{"formula": "tetragonal Fe4 Si3 Ti1", "sg": "P4/mmm", "case": "biaxial ε_∥ = -2%, (001) plane", "xc": "r2SCAN", "cell length a [Å]": 3.848, "cell length c [Å]": 5.625, "density [g/cm3]": 7.088, "mean distance to the closest neighbouring atom [Å]": 2.367, "minimum first-shell coordination distance d_min of Ti [Å]": 2.417, "longest Ti bond length in the first coordination shell [Å]": 2.417}
{"formula": "triclinic Se8 Sn2 Ta1 V1", "sg": "P-1", "xc": "r²SCAN+rVV10", "cell length a [Å]": 7.122, "lattice parameter b [Å]": 7.153, "cell length c [Å]": 7.335, "density [g/cm3]": 6.217, "mean distance to the closest neighbouring atom [Å]": 2.592}
{"formula": "In2Al4As5Sb", "sg": "P3m1", "case": "+1% biaxial strain in the (0001) plane", "xc": "HSE06", "cell length a [Å]": 4.201, "cell length c [Å]": 20.47, "density [g/cm3]": 4.425, "mean distance to the closest neighbouring atom [Å]": 2.518, "minimum first-shell coordination distance d_min of As [Å]": 2.461, "longest As bond length in the first coordination shell [Å]": 2.650}
{"formula": "Al3BN4", "sg": "P-6m2", "xc": "r2SCAN", "cell length a [Å]": 3.166, "density [g/cm3]": 3.416, "mean distance to the closest neighbouring atom [Å]": 1.828}
{"formula": "Ti3STe5", "sg": "P3m1", "case": "+2% biaxial strain in the (0001) plane", "xc": "r²SCAN+D3(BJ)", "cell length a [Å]": 3.773, "cell length c [Å]": 19.29, "density [g/cm3]": 5.682, "mean distance to the closest neighbouring atom [Å]": 2.700, "minimum first-shell coordination distance d_min of Te [Å]": 2.762, "longest Te bond length in the first coordination shell [Å]": 2.822}
{"formula": "orthorhombic La1 Ni1 Sn2", "sg": "Cmcm", "case": "biaxial ε_∥ = +1.6%, (001) plane", "xc": "r2SCAN", "cell length a [Å]": 4.603, "lattice parameter b [Å]": 18.59, "cell length c [Å]": 4.495, "density [g/cm3]": 7.512, "mean distance to the closest neighbouring atom [Å]": 2.752, "minimum first-shell coordination distance d_min of Ni [Å]": 2.504}
{"formula": "tetragonal strontium stannate", "sg": "I4/mcm", "case": "biaxial ε_∥ = +1.5%, (001) plane", "xc": "HSE06", "cell length a [Å]": 5.761, "cell length c [Å]": 8.137, "density [g/cm3]": 6.256, "mean distance to the closest neighbouring atom [Å]": 2.167, "minimum first-shell coordination distance d_min of O [Å]": 2.034, "longest O bond length in the first coordination shell [Å]": 2.074, "observed": "unstrained SrSnO3 (perovskite, Pnma): density 6.434 g/cm³ (from unit-cell volume)"}
{"formula": "orthorhombic Mg1 Na4 Se8 Si2 Zn1", "sg": "Amm2", "xc": "HSE06", "cell length a [Å]": 7.969, "lattice parameter b [Å]": 7.967, "cell length c [Å]": 13.55, "density [g/cm3]": 3.358, "mean distance to the closest neighbouring atom [Å]": 2.449, "minimum first-shell coordination distance d_min of Mg [Å]": 2.597}
{"formula": "tetragonal GeI4 (germanium tetraiodide)", "sg": "I-42m", "case": "at 6 gigapascals", "xc": "HSE06+D3", "cell length a [Å]": 5.439, "cell length c [Å]": 10.89, "density [g/cm3]": 5.979, "mean distance to the closest neighbouring atom [Å]": 2.480, "mean radius of the first coordination shell around the iodine site [Å]": 2.480, "observed": "GeI4 (Pa-3) at ambient pressure: density 4.32 g/cm³ (288 to 298 K)"}
{"formula": "tetragonal Co1 Cu1 Ti2", "sg": "I4/mmm", "xc": "r2SCAN", "cell length a [Å]": 3.859, "cell length c [Å]": 14.76, "density [g/cm3]": 6.592, "mean distance to the closest neighbouring atom [Å]": 2.529}
{"formula": "trigonal Hf2 S7 Se1 Zr2", "sg": "P3m1", "case": "-1% uniaxial deformation along [0001]", "xc": "HSE06+D3", "cell length a [Å]": 3.653, "cell length c [Å]": 24.00, "density [g/cm3]": 5.046, "mean distance to the closest neighbouring atom [Å]": 2.554, "minimum first-shell coordination distance d_min of Zr [Å]": 2.540, "longest Zr bond length in the first coordination shell [Å]": 2.671}
{"formula": "Be3Hg3SeTe5", "sg": "P3m1", "case": "-1% uniaxial strain along [0001]", "xc": "r2SCAN", "cell length a [Å]": 4.253, "cell length c [Å]": 21.22, "density [g/cm3]": 6.721, "mean distance to the closest neighbouring atom [Å]": 2.513, "minimum first-shell coordination distance d_min of Se [Å]": 2.208, "longest Se bond length in the first coordination shell [Å]": 2.208}
{"formula": "Sn3Te4", "sg": "R-3m", "case": "+1.5% biaxial strain in the (0001) plane", "xc": "r²SCAN+rVV10", "cell length a [Å]": 4.260, "cell length c [Å]": 44.59, "density [g/cm3]": 6.159, "mean distance to the closest neighbouring atom [Å]": 2.956, "minimum first-shell coordination distance d_min of Te [Å]": 2.928, "longest Te bond length in the first coordination shell [Å]": 2.993}
{"formula": "triclinic Fe1 Mn5 Ni8 Pt2", "sg": "P-1", "case": "biaxial ε_∥ = -2%, (001) plane", "xc": "PBEsol", "cell length a [Å]": 4.287, "lattice parameter b [Å]": 6.607, "cell length c [Å]": 6.761, "density [g/cm3]": 10.98, "mean distance to the closest neighbouring atom [Å]": 2.467, "minimum first-shell coordination distance d_min of Ni [Å]": 2.458}
{"formula": "hexagonal As1 C1 Hf2", "sg": "P63/mmc", "case": "biaxial ε_∥ = -2%, (0001) plane", "xc": "r2SCAN", "cell length a [Å]": 3.379, "cell length c [Å]": 12.49, "density [g/cm3]": 11.94, "mean distance to the closest neighbouring atom [Å]": 2.412, "minimum first-shell coordination distance d_min of Hf [Å]": 2.314, "longest Hf bond length in the first coordination shell [Å]": 2.314}
{"formula": "cubic Ca1 Na1 P1", "sg": "F-43m", "xc": "HSE06", "cell length a [Å]": 6.766, "density [g/cm3]": 2.017, "mean distance to the closest neighbouring atom [Å]": 2.930}
{"formula": "monoclinic Co2 Pt1 Si3 Ti3", "sg": "Cm", "case": "+1% uniaxial deformation along [001]", "xc": "r2SCAN", "cell length a [Å]": 13.07, "lattice parameter b [Å]": 3.841, "cell length c [Å]": 5.414, "density [g/cm3]": 6.734, "mean distance to the closest neighbouring atom [Å]": 2.360, "minimum first-shell coordination distance d_min of Pt [Å]": 2.449}
{"formula": "hexagonal Al3 Mn1 Ni2 Y3", "sg": "P-62m", "case": "parallel spin alignment", "xc": "PBEsol", "cell length a [Å]": 6.918, "cell length c [Å]": 3.915, "density [g/cm3]": 5.321, "mean distance to the closest neighbouring atom [Å]": 2.692}
{"formula": "rhombohedral In1 La1 S2", "sg": "R-3m", "case": "biaxial ε_∥ = -1.5%, (0001) plane", "xc": "HSE06", "cell length a [Å]": 4.182, "cell length c [Å]": 22.61, "density [g/cm3]": 4.624, "mean distance to the closest neighbouring atom [Å]": 2.977, "minimum first-shell coordination distance d_min of S [Å]": 2.882, "longest S bond length in the first coordination shell [Å]": 3.263}
{"formula": "rhombohedral Bi1 Cs1 In1 K1", "sg": "R3m", "case": "at 0.5 gigapascals", "xc": "HSE06", "cell length a [Å]": 5.312, "cell length c [Å]": 21.31, "density [g/cm3]": 4.743, "mean distance to the closest neighbouring atom [Å]": 3.416, "minimum first-shell coordination distance d_min of Cs [Å]": 3.704, "longest Cs bond length in the first coordination shell [Å]": 3.888}
{"formula": "hexagonal Ca1 Co5", "sg": "P6/mmm", "xc": "PBEsol", "cell length a [Å]": 4.863, "cell length c [Å]": 3.887, "density [g/cm3]": 6.982, "mean distance to the closest neighbouring atom [Å]": 2.466, "minimum first-shell coordination distance d_min of Ca [Å]": 2.808, "longest Ca bond length in the first coordination shell [Å]": 3.113}
{"formula": "monoclinic Ag4 Au5 Zn1", "sg": "P2/m", "case": "+1% uniaxial deformation along [100]", "xc": "r2SCAN", "cell length a [Å]": 7.220, "lattice parameter b [Å]": 2.887, "cell length c [Å]": 8.422, "density [g/cm3]": 14.37, "mean distance to the closest neighbouring atom [Å]": 2.797, "minimum first-shell coordination distance d_min of Ag [Å]": 2.858}
{"formula": "triclinic As2 Br1 Cl1 Sr4", "sg": "P-1", "case": "at 3 gigapascals", "xc": "HSE06", "cell length a [Å]": 8.664, "lattice parameter b [Å]": 8.756, "cell length c [Å]": 8.736, "density [g/cm3]": 4.330, "mean distance to the closest neighbouring atom [Å]": 3.021, "minimum first-shell coordination distance d_min of Br [Å]": 3.115}
{"formula": "Ti2GaN", "sg": "R-3m", "xc": "r2SCAN", "cell length a [Å]": 2.992, "cell length c [Å]": 20.01, "density [g/cm3]": 5.762, "mean distance to the closest neighbouring atom [Å]": 2.254, "observed": "Ti2GaN (hexagonal, P63/mmc): density 5.73 g/cm³ (calculated from lattice parameters)"}
{"formula": "monoclinic C4H4As8", "sg": "P21/c", "case": "at 4 gigapascals", "xc": "r²SCAN+D3(BJ)", "cell length a [Å]": 8.503, "lattice parameter b [Å]": 5.838, "cell length c [Å]": 11.60, "density [g/cm3]": 4.511, "mean distance to the closest neighbouring atom [Å]": 1.622, "minimum first-shell coordination distance d_min of As [Å]": 1.919}
{"formula": "orthorhombic Sc1 Te2", "sg": "Immm", "case": "+1% uniaxial deformation along [010]", "xc": "r2SCAN", "cell length a [Å]": 3.990, "lattice parameter b [Å]": 6.027, "cell length c [Å]": 13.82, "density [g/cm3]": 5.996, "mean distance to the closest neighbouring atom [Å]": 2.920, "minimum first-shell coordination distance d_min of Sc [Å]": 2.890}
{"formula": "La2Sb", "sg": "I4/mmm", "case": "+2.4% biaxial strain in the (001) plane", "xc": "r2SCAN", "cell length a [Å]": 4.766, "cell length c [Å]": 18.02, "density [g/cm3]": 6.482, "mean distance to the closest neighbouring atom [Å]": 3.338, "minimum first-shell coordination distance d_min of Sb [Å]": 3.321, "longest Sb bond length in the first coordination shell [Å]": 3.446, "observed": "unstrained La2Sb (I4/mmm): a = 4.626, c = 18.06 Å (powder, 298 K, X-ray diffraction), density 6.87 g/cm³ (298 K, X-ray density)"}
{"formula": "Ba3Cu6SiGe2", "sg": "C2/m", "case": "+2.25% biaxial strain in the (001) plane", "xc": "r2SCAN", "cell length a [Å]": 7.474, "lattice parameter b [Å]": 12.94, "cell length c [Å]": 6.123, "density [g/cm3]": 5.932, "mean distance to the closest neighbouring atom [Å]": 2.644, "minimum first-shell coordination distance d_min of Ba [Å]": 3.122}
{"formula": "rhombohedral Mo1 Ta4 Te10", "sg": "R3m", "xc": "r²SCAN+rVV10", "cell length a [Å]": 3.661, "cell length c [Å]": 104.4, "density [g/cm3]": 8.616, "mean distance to the closest neighbouring atom [Å]": 2.779}
{"formula": "hexagonal Co6 Si4 Ti1", "sg": "P-6m2", "case": "at 8 gigapascals", "xc": "r2SCAN", "cell length a [Å]": 6.385, "cell length c [Å]": 3.433, "density [g/cm3]": 7.040, "mean distance to the closest neighbouring atom [Å]": 2.249, "minimum first-shell coordination distance d_min of Co [Å]": 2.187, "longest Co bond length in the first coordination shell [Å]": 2.802}
{"formula": "Ta5S8", "sg": "C2/m", "case": "+1.6% biaxial strain in the (100) plane", "xc": "r²SCAN+D3(BJ)", "cell length a [Å]": 25.21, "lattice parameter b [Å]": 3.304, "cell length c [Å]": 5.837, "density [g/cm3]": 8.123, "mean distance to the closest neighbouring atom [Å]": 2.459, "minimum first-shell coordination distance d_min of S [Å]": 2.432}
{"formula": "tetragonal Bi1 Lu2 O2", "sg": "I4/mmm", "xc": "r2SCAN", "cell length a [Å]": 3.791, "cell length c [Å]": 13.22, "density [g/cm3]": 10.33, "mean distance to the closest neighbouring atom [Å]": 2.441, "observed": "a = 3.808 Å (powder)"}